Ti₂FeAuCo₂Al₂ (P4̄m2) (+1.5% equibiaxial strain in (001)) was studied in DFT-PBEsol, where its volume equals 13.1 Å³/atom.

Within DFT-r2SCAN, Ge₇C (Pmm2) is found to have a volume of 19.8 Å³/atom.

PtCo₄Ni₃ (Pmm2) (-2% equibiaxial strain in (010)) was studied in DFT-PBEsol, where its volume equals 10.9 Å³/atom.

LaRh2P (Cmmm) was studied in MACE-MPA-0 (machine-learned potential), where its volume equals 18.5 Å³/atom.

CaPt₂ZnSn (P4/nmm) was studied in PET-OMat-S (machine-learned potential), where its volume equals 20.8 Å³/atom.

Within EAM (force field), Co2Pd2Cu3 (Imm2) is found to have a volume of 12.6 Å³/atom.

Within DFT-PBEsol, NiAg5In4 (C2/m) (+1.2% biaxial strain in the (001) plane) is found to have a volume of 20.2 Å³/atom.

La₂TiN₂S₂ (I4/mmm) was studied in PET-OMAD-S (machine-learned potential), where its volume equals 17.2 Å³/atom.

Within r2SCAN+D3(BJ), PdO₂F₂ (P1̄) is found to have a volume of 12.4 Å³/atom.

MgIn₂SeSTe₂ (Pc) was studied in DFT-r2SCAN, where its volume equals 31.8 Å³/atom.

WAlO₄ (Cmmm) was studied in DFT-HSE06, where its volume equals 9.8 Å³/atom. As measured, WAlO4 (C2/m) has a volume of 9.78 Å³/atom (diffraction).

C4H11NO2S (Pmn21) was studied in rVV10, where its volume equals 8.5 Å³/atom. As measured, it has a volume of 8.89 Å³/atom (100 K, diffraction).

Within MACE-MPA-0 (machine-learned potential), CoNiP (P4/nmm) (-3% equibiaxial strain in (100)) is found to have a volume of 10.6 Å³/atom.

BiN₉ (R3̄) was studied in r2SCAN+D3(BJ), where its volume equals 13.7 Å³/atom.

Within DFT-PBEsol, Hf₂Ni₃CuGa₂ (P3m1) (uniaxial strain ε = +1.5% along [0001]) is found to have a volume of 14.2 Å³/atom.

WSSe (P6̄m2) (+0.5% equibiaxial strain in (0001)) was studied in rev-vdW-DF2, where its volume equals 19.4 Å³/atom.

Within DFT-PBEsol, NiCrF₅ (C2/c) is found to have a volume of 12.1 Å³/atom.

PbZn₅Se₂Te₄ (P3m1) was studied in DFT-HSE06, where its volume equals 29.2 Å³/atom.

Within PET-MAD-S 1.6+D3(BJ) (machine-learned potential), C₆H₁₈Si₂Po (C2/c) is found to have a volume of 11.0 Å³/atom.

Within PET-OMat-S (machine-learned potential), FePt₆In (P4/mmm) is found to have a volume of 15.7 Å³/atom.

ZrWNbC3 (P3m1) was studied in mBEEF, where its volume equals 11.2 Å³/atom.

VTaCTe₂ (P3m1) was studied in HSE06+D3(BJ), where its volume equals 16.9 Å³/atom.

Within DFT-HSE06, Zr₄In₂AlGa (Cmmm) (-1% equibiaxial strain in (001)) is found to have a volume of 20.1 Å³/atom.

Sr₃Ca₃Sn₁₀ (C2) was studied in PET-OMat-S (machine-learned potential), where its volume equals 30.4 Å³/atom.

Within SG4, Cs3Na3Bi2 (P3m1) is found to have a volume of 43.7 Å³/atom.

FePdP (P4/nmm) was studied in DFT-PBEsol, where its volume equals 12.4 Å³/atom.

Mg₂CoAl (P6₃/mmc) was studied in DFT-HSE06, where its volume equals 16.3 Å³/atom.

Pt₃Ni₅Ge₃Si₅ (Cm) (at 6 GPa) was studied in DFT (LDA), where its volume equals 12.9 Å³/atom.

Within MACE-MPA-0 (machine-learned potential), YScSe2O6F2 (Pm) (+0.8% biaxial strain in the (010) plane) is found to have a volume of 16.4 Å³/atom.

L12 PdCu₃ was studied in DFT-HSE06, where its volume equals 12.8 Å³/atom. Experimentally, it has a volume of 12.56 Å³/atom (diffraction).

Within DFT-PBEsol, MgCd₄S₃Te₂ (R3m) (uniaxial strain ε = +3% along [0001]) is found to have a volume of 28.4 Å³/atom.

stannite Cu₂CdSiTe₄ (-1.5% equibiaxial strain in (100)) was studied in DFT-HSE06, where its volume equals 27.9 Å³/atom.